Calculated properties

A15 Mo₃Ga by r2SCAN -> electron-phonon coupling strength 0.42, proportion of the total e-ph coupling strength λ carried by the three lowest-lying branches 11 %, critical temperature for superconductivity 0.68 K, anisotropic Tc 0.70 K, Tc (McMillan) 0.75 K, Allen–Dynes Tc 0.76 K; vs measured: superconducting temperature = 0.76 K